Benchmark for C8H10N4NiO6S2 (P-1)

Volume
- experiment: 9.99 Å³/atom (300 K, diffraction)
- calculated, r²SCAN+rVV10: 9.6 Å³/atom